Calculated properties

Formula & Symmetry & Case & lab value & Theory & Remark & Result \\
\hline
arsenic triselenide (As$_2$Se$_3$) & C2/m, #12 & -1% uniaxial strain along [010] & unstrained As2Se3 (C2/m): volume = 23.13 Å³/atom (diffraction) & PET-OMAD-S+D3(BJ) (machine-learned potential) & - & mean atomic volume 21.2 A^3/atom \\
TiNb4C4 & I4/m & +1% uniaxial strain along [110] & - & HLE17 & - & D(E) averaged from about 0.2 eV below to about 0.2 eV above E$_F$ 0.477 states/eV per atom \\
Cu3NbSe4 & I-42m & - & - & r²SCAN & - & lattice parameter a 5.604 Å; cell length c 11.10 Å; mass density 5.710 g/cm^3; nearest-neighbor distance averaged over all atoms 2.413 Å \\
CoSiTa & Pnma, #62 & - & - & r²SCAN & - & θ$_D$ from elastic constants 509.4 K \\
Al$_3$In$_2$NP$_4$ & R3m, #160 & on the lattice of Ga2Al3NP4 & - & HSE & - & nearest-neighbor distance averaged over all atoms 2.196 Å; average of the 4 shortest interatomic distances from the In site 2.398 Å \\
In$_3$La$_2$Pd$_4$Si & P-4m2, #115 & - & - & MS-PBEl & doubtful & D(E) averaged from about 0.2 eV below to about 0.2 eV above E$_F$ 0.567 states/eV per atom \\
MgSc2SiS6 & R-3 & - & - & GGA-PBEsol & doubtful & m$_e$* 0.74 mₑ \\
AmOBr & - & sheet, +1.5% biaxial strain in its plane & - & r²SCAN & - & net magnetic moment μ 2.00 μB/atom \\
Ag$_2$BaMgO$_8$V$_2$ & P-3, #147 & -1.6% uniaxial strain along [0001] & - & GGA-PBEsol & - & mean atomic volume 13.2 A^3/atom \\
manganese tetraboride (MnB$_4$) & Pnnm, #58 & +1.5% uniaxial strain along [100] & - & AM05 & - & D(E) averaged from about 0.2 eV below to about 0.2 eV above E$_F$ 0.220 states/eV per atom; spin polarization near E$_F$ -6.30 %; maximum site-projected spin moment 0.533 μ_B \\
AsBiLi$_6$ & P-6m2, #187 & - & - & HSEsol & - & m$_e$* 0.27 mₑ \\
NbPSe & P4/nmm, #129 & - & - & r²SCAN & - & D(E) averaged from about 0.2 eV below to about 0.2 eV above E$_F$ 0.489 states/eV per atom; Hill shear modulus 22.29 GPa; VRH Young's modulus 57.19 GPa; elastic modulus C$_{11}$ 151.3 GPa; elastic modulus C$_{12}$ 63.95 GPa; elastic modulus C$_{13}$ 13.33 GPa \\